With PBEsol, we obtain for 4H-zinc sulfide a volume of 19 Å³/atom. In the lab, it shows a volume of 19.81 Å³/atom (4-layer polytype, diffraction).
With MACE-MPA-0 (machine-learned potential), we obtain for MoCoNi (space group No. 107) a volume of 13 Å³/atom.
Calculations on magnesium tin nitride (space group No. 156) with r2SCAN+D3(BJ) yield a volume of 14 Å³/atom.
Calculations on Ge$_{2}$SbScTe$_{5}$ (space group No. 156) with rev-vdW-DF2 yield a volume of 29 Å³/atom.
Calculations on Fe3CoNi8 (space group P2/m) with EAM (force field) yield a volume of 11 Å³/atom.
Calculations on Bi2Se (space group P-3m1) (+2% biaxial strain in the (10-10) plane) with r²SCAN yield a volume of 32 Å³/atom.
With PBEsol, we obtain for Pb3ZrTi2O9 (space group Pm) (+1% biaxial strain in the (010) plane) a volume of 13 Å³/atom.
Calculations on ordered Cs$_{0.5}$Na$_{1.5}$S (space group No. 12) with PBEsol+D3(BJ) yield a volume of 27 Å³/atom.
With PBE, we obtain for beta-titanium a volume of 17 Å³/atom. Measurements on Ti (Im-3m) find a volume of 17.68 Å³/atom (298 K, diffraction).
Calculations on SrBiCuSe$_{3}$ (space group No. 63) with PBE+D3(BJ) yield a volume of 25 Å³/atom.
With PBEsol, we obtain for HfSi$_{2}$O$_{6}$ (space group No. 21) (biaxial ε$_{∥}$ = -2.4%, (100) plane) a volume of 17 Å³/atom.
Calculations on In$_{3}$Ga$_{2}$AlN$_{6}$ (space group No. 156) with PBEsol yield a volume of 13 Å³/atom.
Calculations on gallium tantalate (space group No. 36) (5 GPa) with PET-OMat-S (machine-learned potential) yield a volume of 12 Å³/atom.
With r²SCAN, we obtain for InGaAl2N4 (space group P3m1) a volume of 12 Å³/atom.
With PET-MAD-S 1.6 (machine-learned potential), we obtain for Cs$_{2}$MgH$_{2}$F$_{2}$ (space group No. 139) (under uniaxial strain of -3% in the [001] direction) a volume of 18 Å³/atom.
Calculations on ordered Zr$_{0.5}$Ti$_{0.5}$O$_{2}$ (space group No. 11) with MACE-MPA-0+D3(BJ) (machine-learned potential) yield a volume of 11 Å³/atom.
Calculations on Au4N3Cl3 (space group C2) with PBE yield a volume of 20 Å³/atom.
Calculations on ordered Ge$_{0.5}$Si$_{0.5}$O$_{2}$ (space group No. 216) with LDA yield a volume of 18 Å³/atom.
With rev-vdW-DF2, we obtain for α-mercury sulfide a volume of 24 Å³/atom. In experiments on it, the volume is 23.55 Å³/atom (diffraction).
With PBEsol, we obtain for HfZr$_{2}$N$_{3}$ (space group No. 12) (under uniaxial strain of -2% in the [001] direction) a volume of 12 Å³/atom.
Calculations on CoNi3SiV3 (space group Pm) with PBEsol yield a volume of 11 Å³/atom.
Calculations on Nb2CN (space group P4/mmm) (+1% biaxial strain in the (001) plane) with PET-OMAD-S (machine-learned potential) yield a volume of 11 Å³/atom.
With PBEsol, we obtain for high quartz (silica) a volume of 14 Å³/atom. When it is measured, the volume is 13.23 Å³/atom (diffraction).
With r2SCAN+rVV10, we obtain for TiMo$_{2}$Co$_{2}$Si$_{3}$ (space group No. 63) a volume of 13 Å³/atom.